Computed values

Crystal; Space group; Functional; Remark; Result; lab value
CaPdCl6; P-31c, No. 163; HSE06 hybrid DFT; -; "calculated minimum direct band gap 2.88 eV; calculated electronic band gap Eg with SOC included 2.77 eV"; -
LiYPtSn; F-43m; HSE06 hybrid DFT; -; "calculated minimum direct band gap 1.63 eV; calculated electronic band gap Eg with SOC included 1.01 eV; calculated smallest direct gap including spin–orbit coupling (SOC) 1.53 eV"; -
C8H6ClFO3; P21, No. 4; r2SCAN+rVV10; -; calculated minimum direct band gap 4.31 eV; -
α-sodium monouranate; -; HSE06 hybrid DFT; -; "calculated minimum direct band gap 3.87 eV; calculated electronic band gap Eg with SOC included 3.53 eV; calculated smallest direct gap including spin–orbit coupling (SOC) 3.56 eV"; -
Pb2PtPuO6; C2/m, No. 12; HSE06 hybrid DFT; -; calculated minimum direct band gap 1.50 eV; -
K2Ag(CO3)2; C2/m; HSE06 hybrid DFT; -; calculated minimum direct band gap 1.88 eV; -
BaLaCoTaO6; Cm; r2SCAN+U; -; "calculated minimum direct band gap 3.24 eV; calculated electronic band gap Eg with SOC included 3.07 eV"; -
K2RuBr2F4; C2/m, No. 12; HSE06 hybrid DFT; -; calculated minimum direct band gap 1.95 eV; -
RbCuMgS2; Cmme, No. 67; HSE06 hybrid DFT; -; "calculated minimum direct band gap 3.42 eV; calculated electronic band gap Eg with SOC included 3.41 eV"; -
C14H17N3O4; P-1, No. 2; HSE06 hybrid DFT; -; "calculated minimum direct band gap 3.13 eV; calculated electronic band gap Eg with SOC included 3.09 eV"; -
Rb3Sc2TiTe6; C2/m, No. 12; r2SCAN+rVV10; -; calculated minimum direct band gap 0.65 eV; -
C16H15ClN2O6; P-1, No. 2; HSE06 hybrid DFT; -; "calculated minimum direct band gap 2.55 eV; calculated electronic band gap Eg with SOC included 2.42 eV"; -
K3Ho3NpS8; R-3m; HSE06 hybrid DFT; 4f levels left out; calculated minimum direct band gap 3.13 eV; -
Cs2Al2Sb2O7; P-3m1, No. 164; HSE06 hybrid DFT; -; "calculated minimum direct band gap 4.82 eV; calculated electronic band gap Eg with SOC included 4.72 eV; calculated smallest direct gap including spin–orbit coupling (SOC) 4.81 eV"; -
LaCuMg2S4; Cmcm, No. 63; HSE06 hybrid DFT; -; "calculated minimum direct band gap 2.47 eV; calculated electronic band gap Eg with SOC included 2.03 eV"; -
Tl2SrCaBr6; R3, No. 146; HSE06 hybrid DFT; -; "calculated minimum direct band gap 5.03 eV; calculated electronic band gap Eg with SOC included 4.62 eV; calculated smallest direct gap including spin–orbit coupling (SOC) 4.69 eV"; -
Cs2NpF8; I4/mmm, No. 139; r2SCAN meta-GGA; -; "calculated minimum direct band gap 0.90 eV; calculated electronic band gap Eg with SOC included 0.69 eV"; -
Sr2Cu2SbAs; P-6m2, No. 187; HSE06 hybrid DFT; -; "calculated minimum direct band gap 0.49 eV; calculated electronic band gap Eg with SOC included 0.20 eV; calculated smallest direct gap including spin–orbit coupling (SOC) 0.34 eV"; -
KAgTiBr6; P-31c, No. 163; HSE06 hybrid DFT; -; "calculated minimum direct band gap 2.08 eV; calculated electronic band gap Eg with SOC included 2.05 eV"; -
Ag2ZnSiO4; I-4, No. 82; HSE06 hybrid DFT; -; "calculated minimum direct band gap 2.53 eV; calculated electronic band gap Eg with SOC included 2.06 eV"; -
Dy2B4O9; P-1; HSE06 hybrid DFT; 4f levels left out; calculated minimum direct band gap 7.60 eV; -
KAlSi3O8; P-1, No. 2; HSE06 hybrid DFT; -; "calculated minimum direct band gap 6.91 eV; calculated electronic band gap Eg with SOC included 6.83 eV"; -
AuInF6; P41212, No. 92; r2SCAN meta-GGA; -; "calculated minimum direct band gap 3.03 eV; calculated electronic band gap Eg with SOC included 2.83 eV"; -
HgCdS2; P3m1, No. 156; GW (G0W0@r2SCAN); -; "calculated minimum direct band gap 1.22 eV; quasiparticle renormalization factor Z at the VBM 0.74; CBM quasiparticle weight Z 0.78; calculated electronic band gap Eg with SOC included 1.19 eV; calculated smallest direct gap including spin–orbit coupling (SOC) 1.19 eV"; -
CoBrF; C2/m, No. 12; r2SCAN+U+rVV10; -; calculated minimum direct band gap 2.68 eV; -
BaAs2O6; P63/mcm, No. 193; HSE06 hybrid DFT; -; "calculated minimum direct band gap 5.74 eV; calculated electronic band gap Eg with SOC included 5.43 eV"; -
Sb3O6TeCl; Cm, No. 8; r2SCAN+rVV10; -; "calculated minimum direct band gap 3.29 eV; calculated electronic band gap Eg with SOC included 2.96 eV"; -
BaIn2O4; P21/m, No. 11; GW (G0W0@r2SCAN); -; "calculated minimum direct band gap 4.20 eV; quasiparticle renormalization factor Z at the VBM 0.76; CBM quasiparticle weight Z 0.83; calculated electronic band gap Eg with SOC included 4.09 eV; calculated smallest direct gap including spin–orbit coupling (SOC) 4.20 eV"; BaIn2O4 (monoclinic, P21/c): band gap 2.8 eV (powder, diffuse reflectance)
AgScCr2O8; I-4m2, No. 119; HSE06 hybrid DFT; -; "calculated minimum direct band gap 1.77 eV; calculated electronic band gap Eg with SOC included 1.74 eV"; -
SrIn2NpBr8; P2/m, No. 10; HSE06 hybrid DFT; -; calculated minimum direct band gap 1.33 eV; -
C8H10Cl6Mo2O5S; P-1, No. 2; r2SCAN+rVV10; -; calculated minimum direct band gap 1.68 eV; -
C12H8O4N2; P-1, No. 2; HSE06 hybrid DFT; -; "calculated minimum direct band gap 3.49 eV; calculated electronic band gap Eg with SOC included 3.36 eV"; -